First-principles data

Task: estimate the DFT-r2SCAN result for V$_{\mathrm{Zn}}^{0}$ in trigonal F6 Ti1 Zn1 (No. 163) (vs. pure elements, 48 atoms/cell) (remark: doubtful: it includes the strain energy of another functional's geometry).
Answer: E$_{f}$ 10.2 eV

Q: What does DFT-HSE06 give for Ru3CuAl4 (P4/mmm)?
A: The DOS near E$_{F}$ (about ±0.4 eV) is 0.236 states/eV per atom, the G$_{Hill}$ is 114.7 GPa, the polycrystalline Young's modulus (Hill) is 287.3 GPa, the C$_{11}$ is 364.6 GPa, the C$_{12}$ is 105.5 GPa and the C$_{13}$ is 121.6 GPa.

Q: What does r2SCAN+D3(BJ) give for I$_{\mathrm{Se}}$ (next to 6 Bi) in triclinic Bi5 Sb1 Se2 Te7 (No. 1) (1-in-4 replacement) (remark: doubtful)?
A: The substitutional energy is 0.5 eV.

Task: estimate the DFT-r2SCAN result for Mn$_{\mathrm{Cu}}$ (5-fold site) in orthorhombic As4 Cu3 Mg1 Sr2 (No. 21) (1-in-9 replacement).
Answer: DOS near E$_{F}$ (about ±0.4 eV) 0.144 states/eV per atom, M$_{tot}$ per cell 4.305 Bohr magnetons and largest on-site spin moment 3.837 Bohr magnetons

Q: What does DFT-r2SCAN give for a (0 0 1) slab of monoclinic Na1 O2 S1 (No. 13) (8.6 Å thick film) (remark: doubtful: it includes the strain energy of another functional's geometry)?
A: The surface energy is 0.5 J m-2.

Task: estimate the DFT-r2SCAN result for the (001) surface of SrAgTaS4 (P21/m) (7.7 Å film).
Answer: E$_{vac}$ − E$_{VBM}$ 5.8 eV

Q: What does DFT-PBEsol give for tetragonal Ni1 Pt8 (No. 139)?
A: The DOS near E$_{F}$ (about ±0.2 eV) is 1.599 states/eV per atom, the electron spin polarization in an energy window around E$_{F}$ is -27.89 % and the largest on-site spin moment is 0.811 Bohr magnetons.

Task: estimate the HSE03 result for Ga$_{\mathrm{Ag}}$ in hexagonal Ag1 Al1 O2 (No. 194) (1-in-8 replacement).
Answer: calculated widest gap in the density of states around E$_{F}$ 0.597 eV and calculated occupied-unoccupied gap 0.597 eV
In the lab, Ag1 Al1 O2 (Pna21) shows an optical gap of 2.8 eV (give or take 0.1, at an unstated temperature, by diffuse reflectance, on a powder).

Q: What does DFT-r2SCAN give for the (11-20) surface of RbHoS2 (R-3m) (6.0 Å film) (remark: not the ground state)?
A: The surface energy is 0.7 J m-2.

Task: estimate the DFT-r2SCAN result for a (1 0 0) slab of tetragonal Al1 Cu2 La1 Mg1 (No. 119) (4.1 Å thick film).
Answer: workfunction 3.0 eV

Q: What does HISS give for the (100) surface of YbAg2Si2 (I4/mmm) (4.1 Å film) (remark: doubtful)?
A: The DOS near E$_{F}$ (about ±0.2 eV) is 0.540 states/eV per atom.

Task: estimate the DFT-r2SCAN result for Mg3ZnSe4 (P-43m).
Answer: formation energy per atom -1.3 eV/atom